{"compound": "PbSSeSn", "space_group": "C2/m", "method": "LDA", "remark": "doubtful: the k-points may have missed a band edge, or a crossing of bands", "calculated band gap Eg [eV]": 0.34}
{"compound": "F2SeTeY2", "space_group": "C2/m", "method": "r²SCAN", "direction-averaged hole mass mh (harmonic mean) [m_0]": 0.371, "highest zone-center phonon frequency of the computed cell [1/cm]": 433.2, "enthalpy of mixing ΔH_mix from the R-3m end members YSeF and YTeF [meV atom⁻¹]": 9.501}
{"compound": "ScTeH", "space_group": "P-6m2", "method": "GGA-PBEsol", "bulk elastic modulus [GPa]": 85}
{"compound": "MgZn2O3", "space_group": "Immm", "experiment": "MgZn2O3 (alloy, P63mc): band gap 3.99 eV (film, optical transmission)", "method": "r²SCAN0", "calculated band gap Eg [eV]": 4.67}
{"compound": "Ba2O6PbZr", "space_group": "Fm-3m", "method": "r²SCAN", "volume [Å3/atom]": 15.3}
{"compound": "Al4As2PSb", "space_group": "I-42m", "system": "ε = +3% along [100], all other strain components zero", "method": "DD-RSH-CAM", "calculated Eg (direct) [eV]": 1.731}
{"compound": "Fe2W", "space_group": "Fd-3m", "method": "SevenNet-l3i5 (machine-learned potential)", "volume [Å3/atom]": 12.3}
{"compound": "Zr2Ga", "space_group": "I4/mcm", "method": "r²SCAN", "electronic DOS in a window of about ±0.2 eV centered on the Fermi energy [states/eV per atom]": 0.920}
{"compound": "N2S6V", "space_group": "R3", "system": "(0001) plane strained biaxially by +0.75%", "method": "r²SCAN+D3(BJ)", "electronic DOS in a window of about ±0.2 eV centered on the Fermi energy [states/eV per atom]": 0.382, "E(ε) − E(0) [meV atom⁻¹]": 0.911, "mean in-plane stress σ∥ (positive = tensile) [GPa]": 1.155}
{"compound": "CaGePRu2", "space_group": "I4mm", "method": "HSE06", "remark": "without LO-TO splitting", "highest optical phonon frequency at Γ [1/cm]": 378}
{"compound": "Ag2CdSSe3Sn", "space_group": "Cm", "method": "r²SCAN", "calculated band gap Eg [eV]": 0.26}
{"compound": "spinel GeNi2O4", "system": "(001) plane strained biaxially by -2%", "method": "HSE06", "remark": "without LO-TO splitting", "highest optical phonon frequency at Γ [1/cm]": 792}